## Ag31 I1 O32 S8 Te8 in P1
r2SCANh results
formation energy per atom: -0.77 eV/atom

## Ga2 Pt3 Si4 in P4/mbm
DFT-r2SCAN results
formation energy per atom: -0.50 eV/atom

## Rb2 S3 Y2 in R-3m
rev-vdW-DF2 results
formation energy per atom: -1.72 eV/atom

## Ba2 Ca1 I2 O2 in I4/mmm
HSEsol results
formation energy per atom: -2.52 eV/atom

## Ga4 Gd12 O23 in Pm
DFT-r2SCAN results
formation energy per atom: -3.31 eV/atom

## Ga1 Mn1 in R-3m
DFT-r2SCAN results
formation energy per atom: -0.17 eV/atom

## Ge12 O48 Sn11 Te1 in Cmmm
B3LYP results
formation energy per atom: -1.55 eV/atom

## Zn3N2 in Ia-3
DFT-r2SCAN results
formation energy per atom: -0.03 eV/atom
lab value: formation enthalpy = -23 kJ/mol (cubic)

## Be7 Br1 Cu16 K1 Si8 Te31 in Cm
HSEsol results
formation energy per atom: -0.26 eV/atom

## LaY7N8 in Fm-3m
DFT-r2SCAN results
formation energy per atom: -1.87 eV/atom

## Heusler Co2FeGe in Fm-3m
DFT-r2SCAN results
formation energy per atom: -0.20 eV/atom
lab value: formation enthalpy = -46 kJ/mol (give or take 0.022, at 298 K, by direct synthesis calorimetry)

## orthorhombic inverse perovskite Sr3SiO
DFT-HSE06 results
formation energy per atom: -1.36 eV/atom

## Ge1 Si7 Zr8 in Pm
DFT-PBEsol results
formation energy per atom: -1.01 eV/atom

## S31 Si16 in P1
r2SCAN+rVV10 results
formation energy per atom: -0.70 eV/atom

## GaIrO3 in R-3
DFT-r2SCAN results
formation energy per atom: -1.23 eV/atom

## As2 Ba1 Os2 in I4/mmm
DFT-r2SCAN results
formation energy per atom: -0.47 eV/atom

## B1 Nb11 Si11 V1 in Amm2
DFT-r2SCAN results
formation energy per atom: -0.58 eV/atom

## rock-salt LaAs in Fm-3m
r2SCAN+rVV10 results
formation energy per atom: -1.83 eV/atom
lab value: formation enthalpy = -73 kcal/mol (NaCl structure)

## Ru4 Se1 Te7 in R3
r2SCAN+rVV10 results
formation energy per atom: -0.41 eV/atom

## Li3NbMo2Se4 in P-1
r2SCANh results
formation energy per atom: -1.00 eV/atom

## Ti3C2N in Immm
DFT-r2SCAN results
formation energy per atom: -1.32 eV/atom

## Cd7 P16 Sn1 in P1
r2SCANh results
formation energy per atom: -0.15 eV/atom

## Co1 Ni2 Sb3 Sc1 Zn1 Zr1 in P3m1
r2SCAN+rVV10 results
formation energy per atom: -0.62 eV/atom

## Bi1 Rh1 Sb1 in P21/c
rev-vdW-DF2 results
formation energy per atom: -0.30 eV/atom

## Co1 Pt8 in Immm
DFT-r2SCAN results
formation energy per atom: -0.07 eV/atom

## Li3 Na1 O2 in Ia-3
DFT-r2SCAN results
formation energy per atom: -1.75 eV/atom

## F12 Pd1 V2 in R-3
r2SCAN+U+rVV10 results
formation energy per atom: -2.52 eV/atom

## ZnB3N3Te in P-3
DFT-r2SCAN results
formation energy per atom: -1.15 eV/atom

## La3 Pb2 Pd3 in P63/mcm
DFT-PBEsol results
formation energy per atom: -0.62 eV/atom

## Si2 W1 in Cccm
DFT-r2SCAN results
formation energy per atom: -0.27 eV/atom
lab value: Si2 W1 (I4/mmm): formation enthalpy = -91.8 kJ/mol, or -0.317 eV/atom

## Ba1 C2 in R-3m
HSE06+D3 results
formation energy per atom: 0.04 eV/atom
lab value: Ba1 C2 (I4/mmm): formation enthalpy = -18 kcal/mol (298 K)

## RbW2O6 in Cmmm
DFT-HSE06 results
formation energy per atom: -2.10 eV/atom